At the r2SCAN meta-GGA level, Ca2TiO4 [Pbam] shows a cell volume per atom of 12.1 Å^3/atom.
According to r2SCAN meta-GGA, cubic TaCr2 [Fd-3m, cubic] has a cell volume per atom of 13.7 Å^3/atom. Experimentally, TaCr2 (P63/mmc) has a volume of 14.11 Å³/atom (diffraction).
According to r2SCAN meta-GGA, the (11-20) surface of ScTi2Tc4 [R-3m] has a work function of 4.34 eV.
At the RPBE level, the (01-12) surface plane of trigonal Ta2V4O9 [P-3c1, trigonal] shows a DFT (RPBE) adsorption energy for H* of -0.51 eV.
At the r²SCAN+rVV10 level, the (111) surface plane of orthorhombic Tb5Ag2Sb [Fmmm, orthorhombic] shows a surface energy of 1.11 J/m2.
According to the study of a defect (r²SCAN, against HSE06's band edges), interstitial Cl (Cl_i) in monoclinic Al4GeO8 [P21/c, monoclinic] has a ΔH_f of the defect at E_F = E_VBM + E_g/2 in its most favorable growth limit of 9.80 eV and a mid-gap formation enthalpy ΔH_f of the Cl interstitial (Δμ_Cl = 0 relative to the element) of 8.60 eV.
At the r²SCAN0 level, monoclinic Mg8(TeO4)(SO4)7 [Cm, monoclinic] shows a formation enthalpy of -2.09 eV per atom.
According to r2SCAN meta-GGA, the (601) surface of TaMo5N9 [Cm] has a surface energy of 2.13 J/m2.
According to r2SCAN meta-GGA, the (10-11) surface plane of rhombohedral Al2Hf5N3 [R-3m, rhombohedral] has a surface energy of 2.00 J/m2.
At the DFT (PBEsol) level, interstitial He (He_i) in tetragonal ScNi4Sb2 [P42/mnm, tetragonal] shows a He binding energy (one added atom) of -2.11 eV, an effective volume of one added helium atom of 6.6 Å3 and a change in the cell's net magnetic moment due to a single helium interstitial of 0.00 μ_B.
At the r2SCAN meta-GGA level, orthorhombic W7Re2B4C7 [Pmm2, orthorhombic] shows a formation enthalpy of -0.24 eV per atom.
At the r2SCAN meta-GGA level, orthorhombic Cu2NiSi [Cmce, orthorhombic] shows a calculated energy band gap of 0.00 eV.
According to r2SCAN meta-GGA, the (310) surface plane of tetragonal KPt4Si4 [I422, tetragonal] has a surface energy of 0.68 J/m2.
At the a search for surface states (r²SCAN) level, tetragonal Ba2MgSi2O7 (dibarium magnesium disilicate) [P-421m, tetragonal] (face: (1 0 0)) shows a calculated energy range of the band gap covered by surface states of 1.27 eV, a calculated extent of occupied surface states into the band gap of 1.27 eV and a calculated in-gap extent of unoccupied surface states below the bulk CBM of 0.00 eV.
At the TASK level, tetragonal Ba2SrO(O2)2 [I4/mmm, tetragonal] shows a calculated offset of the lowest direct gap above the band gap from the TASK meta-GGA of 0.00 eV.
At the r2SCAN meta-GGA level, orthorhombic Cs3SbO4 [Pmmn, orthorhombic] shows a total magnetic moment per atom of 0.00 μB per atom.
At the r2SCAN meta-GGA level, the (3-1-24) surface of SrLa6ThZr6N14 [R-3] shows a work function of 1.57 eV.
According to r2SCAN meta-GGA, trigonal In4Sb2S9 [P-3c1, trigonal] has a cell volume per atom of 23.5 Å^3/atom.
According to r²SCAN+U+rVV10, triclinic CuSO4 (copper sulphate) [P-1, triclinic] has a bulk modulus of 41 GPa.
At the HSE06 hybrid DFT level, Li2ThN2 [P-3m1] shows a calculated energy band gap of 3.26 eV.
According to r²SCAN+rVV10, cubic AcS [Fm-3m, cubic] has a total magnetic moment per atom of 0.00 μB per atom.
At the r2SCAN meta-GGA level, triclinic Cs6K2Zr4Ti12O35Te [P1, triclinic] shows a formation enthalpy of -3.08 eV per atom.
At the r2SCAN meta-GGA level, LaYTiO5 [P21/m] shows a bulk modulus of 123 GPa.
According to r2SCAN meta-GGA, tetragonal SiP (silicon monophosphide) [P4/m, tetragonal] has a Wulff-shape surface energy Σγ_hkl A_hkl/ΣA_hkl of 0.61 J/m2, a relative area of the most exposed facet family in the Wulff construction of 70 %, an equilibrium crystal shape (ECS) flatness of 1, an elongation of the Wulff shape of 1.76, an equilibrium morphology sphericity of 0.85 and a ΔE_f (5 nm particle) of -0.025 eV per atom.
According to r2SCAN meta-GGA, Y13N15 [P4/mmm] has a formation enthalpy of -1.77 eV per atom.
According to HSE06 hybrid DFT, Th3Au4Sn4 [I-42m] has a calculated direct band gap of 0.74 eV and a calculated fundamental gap including spin–orbit effects of 0.29 eV.
At the r2SCAN meta-GGA level, the (010) surface of Hf5NbC5 [C2/m] shows a work function of 3.38 eV.
At the r2SCAN meta-GGA level, tetragonal HfTa2Hg [P4/nmm, tetragonal] shows a mass density of 15.62 g/cc, an energy above the lowest-energy combination of other phases of 59 meV atom⁻¹, a crystal binding energy relative to isolated atoms of 5.69 eV per atom and an electronic DOS g(E_F) of 0.96 per eV per atom.
According to r2SCAN meta-GGA, monoclinic V32N3 [P2/m, monoclinic] has a shear elastic modulus of 57 GPa and an E of 157 GPa.
At the r²SCAN+rVV10 level, rhombohedral ordered SnTe0.125S0.875 [R3, rhombohedral] shows a shear elastic modulus of 10 GPa and an E of 28 GPa.
According to r2SCAN meta-GGA, LaHfSbO6 [P312] has a mass density of 6.84 g/cc, an energy above the lowest-energy combination of other phases of 37 meV atom⁻¹ and a crystal binding energy relative to isolated atoms of 6.27 eV per atom.
According to r²SCAN+rVV10, tetragonal HgAl2GeAs4 [I-42m, tetragonal] has a bulk modulus of 72 GPa.